Computed values

According to MS1, Cd₂ScBiO₆ in R3 (remark: doubtful: it includes the strain energy of another functional's geometry) has a ΔHf of -1.66 eV per atom. According to OFR2, HfRhPt in P6₃/mmc has a mean density of states in a window of roughly ±0.2 eV centred on EF of 0.579 states/eV per atom. According to MS2, CaCAs₂ in R3̄m has a hole effective mass (harmonic mean over directions) of 0.251 m_e. At the HSE06+D3(BJ) level, TaVCSe₂ in P3m1 shows a bulk modulus B of 98 GPa. At the rVV10 level, LiC₂N₃ in Cmcm shows a bulk modulus B of 35 GPa. At the hybrid DFT (HSE06) level, Ti₃MoCuNi in I4/mmm shows a mean density of states in a window of roughly ±0.4 eV centred on EF of 0.782 states/eV per atom. According to WC, PtSiGe in Pmn2₁ (remark: doubtful: it includes the strain energy of another functional's geometry) has an energy of mixing ΔE_mix (reference states: PtGe₂ and PtSi₂, both in space group Pnnm) of -3.779 meV atom⁻¹. According to PET-OMat-S+D3(BJ) (machine-learned potential), rutile SnO₂ in P4₂/mnm has a V/N of 12.4 Å3/atom. In experiments on it, the volume is 11.92 Å³/atom (diffraction). At the GFN1-xTB (tight binding) level, RhCu8 in I4/mmm shows a V/N of 13.9 Å3/atom. At the DFT (r2SCAN) level, Mn2CoIn in F-43m (-1.5% biaxial strain in the (111) plane) (remark: not the ground state) shows a net spin moment of 2.06 μ_B/atom. As measured, unstrained Mn2CoIn (F-43m) has a saturation moment per atom of 0.475 μB (polycrystal, 5 K, SQUID). According to DFT (PBEsol), IrWO5 in I4mm has a lowest zone-center optical phonon frequency (negative if imaginary) of -30.88 cm-1. At the PET-OMat-S (machine-learned potential) level, MoP in P-6m2 shows a V/N of 14.5 Å3/atom. In experiments on it, the volume is 14.35 Å³/atom (diffraction).